Simulation summary

According to r²SCAN+rVV10 with independent particles and HSE06's gap, Na2Ca5Si4S8 (P-3m1) has a spread in the absorption edge across light polarizations of 1.92 eV, an ion-clamped dielectric constant within the independent-particle approximation (IPA) of 5.70, a theoretical maximum solar cell efficiency for a film 500 nm thick of 29.6 % and an optical absorption coefficient α at 589 nm of 2.11 per μm.
According to r²SCAN with independent particles and HSE06's gap, Mg2TaCu3As4 (P-42m) (gap: HSE06, wavelength: 589, thickness: 500) has a spread in the absorption edge across light polarizations of 0.09 eV, an optical absorption coefficient α at 589 nm of 1.96 per μm, a theoretical maximum solar cell efficiency for a film 500 nm thick of 12.7 % and an ion-clamped dielectric constant within the independent-particle approximation (IPA) of 9.93.
At the r²SCAN with independent particles and HSE06's gap level, ordered WTe$_{0.5}$Se$_{1.5}$ (P$\bar{6}$m2) shows a spread in the absorption edge across light polarizations of 0.60 eV, an ion-clamped dielectric constant within the independent-particle approximation (IPA) of 11.44, a theoretical maximum solar cell efficiency for a film 500 nm thick of 20.5 % and an optical absorption coefficient α at 589 nm of 5.16 per μm.
According to r²SCAN+rVV10 with independent particles and HSE06's gap, Mg$_2$Zn$_5$Al$_2$(Br$_2$Cl)$_2$(OH)$_{14}$F$_4$ (P$\bar{1}$) has a spread in the absorption edge across light polarizations of 3.44 eV, an ion-clamped dielectric constant within the independent-particle approximation (IPA) of 3.13 and a theoretical maximum solar cell efficiency for a film 500 nm thick of 1.5 %.
At the r²SCAN with independent particles and HSEsol's gap level, HgZnAs4 (Pc) (gap: own, wavelength: 1064, thickness: 500) shows a spread in the absorption edge across light polarizations of 0.35 eV, an optical absorption coefficient α at 1064 nm of 0.00 per μm, a theoretical maximum solar cell efficiency for a film 500 nm thick of 29.4 % and an ion-clamped dielectric constant within the independent-particle approximation (IPA) of 11.70.
According to r²SCAN+U with independent particles and r²SCAN+U's gap, perovskite MnVO$_3$ (Pnma) has a spread in the absorption edge across light polarizations of 0.86 eV, an ion-clamped dielectric constant within the independent-particle approximation (IPA) of 9.23, an optical absorption coefficient α at 589 nm of 21.06 per μm and a theoretical maximum solar cell efficiency for a film 50 nm thick of 4.6 %.
At the r²SCAN+rVV10 with independent particles and HSE06's gap level, Zn2SnSeSCl4 (Pcca) shows a spread in the absorption edge across light polarizations of 1.25 eV, an ion-clamped dielectric constant within the independent-particle approximation (IPA) of 4.17, a theoretical maximum solar cell efficiency for a film 500 nm thick of 8.3 % and an optical absorption coefficient α at 589 nm of 0.00 per μm.
In the lab, Ti2O3 (R-3c) shows an electronic permittivity of 27.7 (along c, IR reflectance oscillator fit). According to r²SCAN+U with independent particles and r²SCAN+U's gap, titanium(III) oxide (Immm) (gap: own, wavelength: 380, thickness: 30) has a spread in the absorption edge across light polarizations of 0.10 eV, an optical absorption coefficient α at 380 nm of 9.42 per μm, a theoretical maximum solar cell efficiency for a film 30 nm thick of 1.6 % and an ion-clamped dielectric constant within the independent-particle approximation (IPA) of 5.36.
According to r²SCAN+U with independent particles and r²SCAN+U's gap, Ta$_2$V$_4$O$_9$ (P$\bar{1}$) has a spread in the absorption edge across light polarizations of 0.30 eV, an ion-clamped dielectric constant within the independent-particle approximation (IPA) of 7.08, an optical absorption coefficient α at 589 nm of 22.93 per μm and a theoretical maximum solar cell efficiency for a film 50 nm thick of 17.4 %.
According to r²SCAN with independent particles and HSE06's gap, SiP$_4$Se$_2$ (P$\bar{1}$) has a spread in the absorption edge across light polarizations of 1.35 eV, an ion-clamped dielectric constant within the independent-particle approximation (IPA) of 7.77, a theoretical maximum solar cell efficiency for a film 500 nm thick of 32.0 % and an optical absorption coefficient α at 589 nm of 3.88 per μm.
According to r²SCAN with independent particles and HSE06's gap, Ba3Cu2O6 (Cmmm) has a spread in the absorption edge across light polarizations of 0.13 eV, an ion-clamped dielectric constant within the independent-particle approximation (IPA) of 5.24, a theoretical maximum solar cell efficiency for a film 500 nm thick of 20.5 % and an optical absorption coefficient α at 589 nm of 13.14 per μm.
At the r²SCAN with independent particles and HSE06's gap level, Ge$_2$Se$_3$ (Cmcm) shows a spread in the absorption edge across light polarizations of 0.40 eV, an ion-clamped dielectric constant within the independent-particle approximation (IPA) of 7.10, a theoretical maximum solar cell efficiency for a film 500 nm thick of 18.6 % and an optical absorption coefficient α at 589 nm of 3.69 per μm.
According to r²SCAN+rVV10 with independent particles and HSE06's gap, Ga$_2$SnSe$_3$ (R3m) has a spread in the absorption edge across light polarizations of 1.12 eV, an ion-clamped dielectric constant within the independent-particle approximation (IPA) of 7.66, a theoretical maximum solar cell efficiency for a film 500 nm thick of 19.0 % and an optical absorption coefficient α at 589 nm of 1.32 per μm.
At the r²SCAN with independent particles and HSE06's gap level, Ca$_9$Hg$_{11}$O$_{20}$ (P$\bar{1}$) (gap: HSE06, wavelength: 589, thickness: 500) shows a spread in the absorption edge across light polarizations of 0.24 eV, an optical absorption coefficient α at 589 nm of 0.00 per μm, a theoretical maximum solar cell efficiency for a film 500 nm thick of 0.0 %, an ion-clamped dielectric constant within the independent-particle approximation (IPA) of 3.27 and a V-number of 27.5.
At the r²SCAN with independent particles and HSE06's gap level, CsHgScSe3 (P3m1) (gap: HSE06, wavelength: 2000, thickness: 500) shows a spread in the absorption edge across light polarizations of 0.31 eV, an optical absorption coefficient α at 2000 nm of 0.00 per μm, a theoretical maximum solar cell efficiency for a film 500 nm thick of 23.0 % and an ion-clamped dielectric constant within the independent-particle approximation (IPA) of 6.66.
At the r²SCAN with independent particles and r²SCANh's gap level, chalcopyrite zinc germanium arsenide (gap: own, wavelength: 589, thickness: 500) shows a spread in the absorption edge across light polarizations of 0.10 eV, an optical absorption coefficient α at 589 nm of 7.40 per μm, a theoretical maximum solar cell efficiency for a film 500 nm thick of 29.0 % and an ion-clamped dielectric constant within the independent-particle approximation (IPA) of 11.87.
At the r²SCAN+U with independent particles and r²SCAN+U's gap level, SmCuO$_3$ (Pnma) shows a spread in the absorption edge across light polarizations of 0.13 eV, an ion-clamped dielectric constant within the independent-particle approximation (IPA) of 9.64, an optical absorption coefficient α at 589 nm of 26.26 per μm and a theoretical maximum solar cell efficiency for a film 50 nm thick of 7.4 %.
At the r²SCAN+U with independent particles and r²SCAN+U's gap level, Cr$_3$Rh$_2$O$_{12}$ (P2$_1$/c) shows a spread in the absorption edge across light polarizations of 0.07 eV, an ion-clamped dielectric constant within the independent-particle approximation (IPA) of 9.90, an optical absorption coefficient α at 589 nm of 39.36 per μm and a theoretical maximum solar cell efficiency for a film 30 nm thick of 17.3 %.
According to r²SCAN+U with independent particles and r²SCAN+U's gap, FeMoO3 (C2/m) has a spread in the absorption edge across light polarizations of 0.14 eV, an optical absorption coefficient α at 589 nm of 13.69 per μm and a theoretical maximum solar cell efficiency for a film 30 nm thick of 10.0 %.
At the r²SCAN with independent particles and HSE06's gap level, ordered In$_{0.5}$Al$_{0.5}$S (R3m) shows a spread in the absorption edge across light polarizations of 0.59 eV, an ion-clamped dielectric constant within the independent-particle approximation (IPA) of 6.22, a theoretical maximum solar cell efficiency for a film 500 nm thick of 4.7 % and an optical absorption coefficient α at 589 nm of 0.00 per μm.
When GeTe (R3m) is measured, the electronic permittivity is 36 (295 K). At the r²SCAN+rVV10 with independent particles and HSE06's gap level, orthorhombic germanium telluride shows a spread in the absorption edge across light polarizations of 0.09 eV, an ion-clamped dielectric constant within the independent-particle approximation (IPA) of 47.24, a theoretical maximum solar cell efficiency for a film 500 nm thick of 17.4 % and an optical absorption coefficient α at 589 nm of 157.00 per μm.
According to r²SCAN+rVV10 with independent particles and r²SCAN+rVV10's gap, K$_{18}$Pr$_{16}$Se$_3$S$_{32}$ (P2) (gap: own, wavelength: 589, thickness: 500) has a spread in the absorption edge across light polarizations of 1.68 eV, an optical absorption coefficient α at 589 nm of 1.44 per μm, a theoretical maximum solar cell efficiency for a film 500 nm thick of 15.6 % and an ion-clamped dielectric constant within the independent-particle approximation (IPA) of 5.22.
According to r²SCAN with independent particles and HSE06's gap, Ca$_2$Al$_3$O$_6$ (I$\bar{4}$3m) (gap: HSE06, wavelength: 589, thickness: 500) has a spread in the absorption edge across light polarizations of 0.00 eV, an optical absorption coefficient α at 589 nm of 48.15 per μm, a theoretical maximum solar cell efficiency for a film 500 nm thick of 19.2 % and an ion-clamped dielectric constant within the independent-particle approximation (IPA) of 3.76.
In experiments on InSe (R3m), the electronic permittivity is 7.4 (in the basal plane). According to r²SCAN with independent particles and HSE06's gap, indium monoselenide (R3m) has a spread in the absorption edge across light polarizations of 1.28 eV, an ion-clamped dielectric constant within the independent-particle approximation (IPA) of 7.79, a theoretical maximum solar cell efficiency for a film 500 nm thick of 27.4 % and an optical absorption coefficient α at 589 nm of 2.56 per μm.